First-principles data

Q: What does r²SCAN give for Y2MnFeO6 (P21/c) (remark: the magnetic order is undecided)?
A: The max. atomic moment is 3.76 Bohr magnetons, the magnetic polarization J is 0.10 T, the magnitude of the spin polarisation of the Fermi-level density of states is 100 % and the min(E_non-FM) − EFM is -134 meV per magnetic atom.

Task: estimate the HSE06 result for Sr2CrOsO6 (R-3).
Answer: calculated energy gap 2.22 eV

Q: What does r²SCAN give for LiAuS2 (P-1)?
A: The density ρ is 5.74 g/cm3, the signed distance to the hull of all other phases (positive above) is 91 meV/atom and the E_coh is 3.27 eV atom⁻¹.

Task: estimate the PBEsol result for Ca6Pd2Zn (P-62m).
Answer: formation energy per atom -0.34 eV atom⁻¹

Q: What does r²SCAN+rVV10 give for AlF3 (Pm-3m)?
A: The formation energy per atom is -3.89 eV atom⁻¹.
In the lab, AlF3 (R-3c) shows a formation enthalpy of -1498.7 kJ/mol (298 K).

Q: What does HSE06 give for SbB3S6 (P-1)?
A: The calculated smallest direct gap is 3.40 eV.

Q: What does r²SCAN give for MnOsN2 (Pc)?
A: The average volume per atom is 11.0 A^3/atom.

Task: estimate the PBE result for GeS4 (I-4) (spin-unpolarized).
Answer: density ρ 2.13 g/cm3 and E_coh 3.27 eV atom⁻¹

Q: What does r²SCAN give for LiFeO(SO4) (P-1)?
A: The calculated energy gap is 1.17 eV.

Task: estimate the r²SCAN+rVV10 result for Ra2ZnP2 (Ibam).
Answer: formation energy per atom -0.98 eV atom⁻¹

Task: estimate the HSE06 result for Ba2YGaTe5 (Cmc21).
Answer: calculated energy gap 1.15 eV
Measurements on it find a band gap of 1.08 eV (powder, diffuse reflectance).

Task: estimate the r²SCAN result for LaCuCdAs2 (P3m1).
Answer: calculated energy gap 0.32 eV

Q: What does HSE06 give for beryllium metaphosphate (BeP2O6) (P61)?
A: The calculated energy gap is 8.17 eV.

Task: estimate the r²SCAN result for Si5O7(BO3)2 (P-6).
Answer: average volume per atom 19.0 A^3/atom

Task: estimate the r²SCAN result for K3CuO3 (P63/m) (remark: the magnetic order is undecided).
Answer: max. atomic moment 0.77 Bohr magnetons, magnetic polarization J 0.17 T and min(E_non-FM) − EFM 0.0 meV per magnetic atom

Q: What does r²SCAN give for RbSrBiF6 (P-6)?
A: The calculated smallest direct gap is 6.15 eV.